First-principles data

Experimentally, V2MoO8 (Cmm2) has a volume of 13.18 Å³/atom (diffraction). r2SCAN+rVV10 predicts that V2MoO8 (space group Pmmn, no. 59) has a volume of 12.9 Å³/atom.

VASP (PBEsol with hybrid band edges) predicts that 10^18 cm⁻³ P-doped ZnTe from growth at 900 °C and anion share 0.25 has a log10 of the holes per cm³ of 17.87, an acceptor level of 0.0447 eV, a log10 of the compensating charge per cm³ of 15.44 and a supersaturation of -0.538 eV.

r²SCAN gives LuCu2 (space group I4/mmm) a density of 10.28 g/cm³, an energy above competing phases of 60 meV/atom, a cohesive energy of 4.24 eV/atom and a states at Fermi level of 0.34 per eV per atom.

VASP (RPBE) predicts that +1.5% strained Pd/Rh/Ir(111) has a d-band centre of -1.86 eV, a lowest exchange energy with the second layer of 0.50 eV, a height of OH above the scaling line of 0.05 eV and an overpotential of oxygen reduction of 0.724 V.